formula; space group; system; experiment; theory; remark; mean atomic volume [Å^3/atom]
Ag3Sb; Pmm2; -; volume = 18.69 Å³/atom (diffraction); r²SCAN; -; 19.7
Pb2ZrTiO6; P4/mmm; -; -; PBEsol; -; 13.2
MgPbBi₂; No. 123; -; -; PBEsol; -; 28.2
InGaAsSb; No. 25; -; -; AM05; -; 29.1
WGe₂SiO₈; No. 71; -2.4% equibiaxial strain in (001); -; PET-MAD-S 1.6 (machine-learned potential); -; 9.1
MoWAl₂N₄; No. 156; uniaxial strain ∥ [0001]: +1.5%; -; PBEsol; -; 11.1
LiAg₂Sn; No. 123; -; LiAg2Sn (Fm-3m): volume = 17.90 Å³/atom (293 K, diffraction); PBEsol; -; 17.6
Ba₂SrTi₃O₉; No. 6; -; -; r²SCAN; -; 12.6
Li₂CdSrH₆; No. 123; -; -; PET-OMat-S (machine-learned potential); -; 9.9
rock-salt zinc(II) oxide; No. 225; -; ZnO (P63mc): volume = 11.80 Å³/atom (diffraction); PBE; -; 10.1
wurtzite AlSb; P63mc; -; AlSb (F-43m): volume = 28.86 Å³/atom (diffraction); PET-MAD-S 1.6 (machine-learned potential); -; 29.5
orthorhombic zinc silicon nitride; No. 33; uniaxial strain ∥ [100]: -0.75%; -; PBEsol; -; 10.2
Ga₃AlP₂Sb₂; No. 38; -; -; PBE+D3(BJ); -; 24.4
Mg₂Cd₄S₃Se₃; No. 156; 4 GPa; -; PET-MAD-S 1.6 (machine-learned potential); -; 24.5
MgFeF₄; No. 65; -; -; PBEsol; -; 11.4
AuAg₉InSn; No. 99; uniaxial strain ∥ [001]: -1%; -; PBEsol; -; 17.5
YHg; No. 166; -; YHg (Pm-3m): volume = 24.96 Å³/atom (diffraction); WC; -; 26.9
BiPO₅; No. 9; -; -; PBE; -; 14.8
TiWO5; Amm2; -; -; vdW-DF-C09; -; 12.9
clausthalite (lead(II) selenide); -; 2 GPa; PbSe (Fm-3m) at ambient pressure: volume = 28.67 Å³/atom (298 K, diffraction); LDA; -; 26.6
SnGe₂O₆; No. 21; -; -; MACE-MPA-0 (machine-learned potential); -; 18.7
LaCrGe₃; No. 194; -; volume = 19.20 Å³/atom (295 K, diffraction); PET-OMat-S (machine-learned potential); -; 19.3
Al₄Sb₃As; No. 215; -; -; MACE-MPA-0+D3(BJ) (machine-learned potential); -; 27.2
AuCu₅Sn₆; No. 164; -3% equibiaxial strain in (10-10); -; PET-OMat-S (machine-learned potential); -; 19.7
monoclinic copper germanium sulphide; -; -; -; PBE; -; 19.3
K₄PbP₂; No. 166; -; -; r²SCAN+SOC; -; 37.6
HfTi7N8; P2/m; -1.5% biaxial strain in the (100) plane; -; r²SCAN; -; 9.6
MnFeCo₂; No. 99; uniaxial strain ∥ [100]: +1%; -; PBEsol; doubtful; 10.3
In₂GaP₃; No. 156; -; -; PBEsol; -; 23.6
HfGeSi₄N₈; No. 82; -4.5% equibiaxial strain in (001); -; PBE; -; 10.6
Cs2KSbI6; Fm-3m; -; -; PBEsol; -; 49.0
SrTi₂SnO₆; No. 155; -; -; PBE; -; 12.2